{"formula": "BaCr2O4", "sg": "Pmmn", "xc": "HSE06", "volume [Å³ per atom]": 13.4, "lab value": "volume 13.37 Å³/atom (diffraction)"}
{"formula": "Mo4N3", "sg": "#194", "xc": "r2SCAN", "shear modulus [GPa]": 161, "Young's modulus [GPa]": 420}
{"formula": "Ba2OTe", "sg": "#129", "xc": "r2SCAN", "bulk modulus [GPa]": 38}
{"formula": "(111) Ni surface", "sg": "#225", "xc": "r2SCAN", "surface energy [J/m²]": 2.13, "lab value": "Ni (Fm-3m): mean surface energy 2.28 J/m²"}